Simulation summary

Q: What does GGA-PBEsol give for RbCs3O2 (Pn-3m)?
A: The ΔE_f is -1.00 eV per atom.

Q: What does GGA-PBE give for a sheet of NbWS4 (remark: doubtful: it includes the strain energy of another functional's geometry)?
A: The ΔE_f is -0.94 eV per atom.

Q: What does r²SCAN give for Ga3AlP2As2 (Cm) (remark: doubtful: it includes the strain energy of another functional's geometry)?
A: The ΔE_f is -0.52 eV per atom.

Q: What does PET-MAD-S 1.6 (machine-learned potential) give for alpha-argentic fluoride (Pbca) (remark: doubtful: it includes the strain energy of another functional's geometry)?
A: The ΔE_f is -1.31 eV per atom.
In the lab, it shows a formation enthalpy of -360 kJ/mol (298 K).

Task: estimate the RPBE result for ferroelectric lithium metaniobate (remark: doubtful: it includes the strain energy of another functional's geometry).
Answer: ΔE_f -2.31 eV per atom
In the lab, LiNbO3 (R3c) shows a formation enthalpy of -1365.2 kJ/mol (hexagonal, 298 K).

Q: What does LDA give for an ultrathin sheet of MoNbS2Se2 (Pm) (1 monolayer) (remark: doubtful: it includes the strain energy of another functional's geometry)?
A: The ΔE_f is -0.94 eV per atom.

Task: estimate the MACE-MPA-0 (machine-learned potential) result for GaAl2As3 (P3m1).
Answer: ΔE_f -0.44 eV per atom

Task: estimate the PET-MAD-S 1.6 (machine-learned potential) result for GaSb (P4/mmm).
Answer: ΔE_f 0.06 eV per atom
Measurements on GaSb (F-43m) find a formation enthalpy of -9.9 kcal/mol, or -0.215 eV/atom (298 K).

Task: estimate the PET-OMat-S (machine-learned potential) result for MoW2 (C2/m).
Answer: ΔE_f -0.01 eV per atom

Task: estimate the MACE-MPA-0+D3(BJ) (machine-learned potential) result for Hf4Cu2LiNaSe10 (Amm2).
Answer: ΔE_f -1.18 eV per atom

Q: What does SevenNet-l3i5 (machine-learned potential) give for MnNiAl (P63/mmc)?
A: The ΔE_f is -0.43 eV per atom.

Q: What does PBE+D2 give for wurtzite boron nitride (remark: doubtful: it includes the strain energy of another functional's geometry)?
A: The ΔE_f is -1.27 eV per atom.
Experiment gives it a formation enthalpy of -263.2 kJ/mol (powder, 298.15 K, fluorine bomb calorimetry).

Q: What does vdW-DF2 give for SnPtS2Se2 (C2/m)?
A: The ΔE_f is -0.43 eV per atom.

Task: estimate the GGA-PBEsol result for IrRu (P-3m1).
Answer: ΔE_f -0.02 eV per atom

Task: estimate the WC result for Al2Ru4NbTi (R-3m) (remark: doubtful: it includes the strain energy of another functional's geometry).
Answer: ΔE_f -0.71 eV per atom

Q: What does PBE+D3(BJ) give for Mo2VS4Se2 (Cm)?
A: The ΔE_f is -0.89 eV per atom.

Q: What does GGA-PBEsol give for Zr4Hf8Lu3Y (P-6m2)?
A: The ΔE_f is 0.05 eV per atom.

Task: estimate the PET-OMat-S (machine-learned potential) result for WNbS3Te (Pmm2) (remark: doubtful: it includes the strain energy of another functional's geometry).
Answer: ΔE_f -0.74 eV per atom

Task: estimate the PW91 result for GaInS3 (R3c).
Answer: ΔE_f -0.50 eV per atom

Task: estimate the GGA-PBEsol result for In2NiLi3Mg2 (P-4m2).
Answer: ΔE_f -0.25 eV per atom

Task: estimate the r²SCAN result for NiCuS2 (P3m1).
Answer: ΔE_f -0.30 eV per atom

Task: estimate the MACE-MPA-0+D3(BJ) (machine-learned potential) result for HfGe2TiO8 (I-4).
Answer: ΔE_f -2.64 eV per atom

Task: estimate the GGA-PBE result for ZrO2 (P42/nmc).
Answer: ΔE_f -3.40 eV per atom
Experiment gives ZrO2 (monoclinic, P21/c) a formation enthalpy of -258.5 kcal/mol (298 K).

Task: estimate the GGA-PBE result for Zn2CdMgO4 (Amm2) (remark: doubtful: it includes the strain energy of another functional's geometry).
Answer: ΔE_f -1.58 eV per atom